Computed values

HSE gives rhombohedral Mg7S2Se2Te3 (space group R3m) (biaxially strained by -1.5% in the (11-20) plane) a lattice constant a of 4.257 Å, a lattice constant c of 72.98 Å, a density of 3.323 g/cm³, a mean distance to the nearest neighbour of 2.558 Å, a shortest distance from Se to its first shell of neighbours of 2.553 Å and a longest distance from Se to its first shell of neighbours of 2.599 Å.
r²SCAN predicts that cubic F6FeNb (space group Fm-3m) (at 4.5 GPa) has a volume of 15.3 Å³/atom. Measurements on F6FeNb (R-3) at ambient pressure find a volume of 14.92 Å³/atom (diffraction).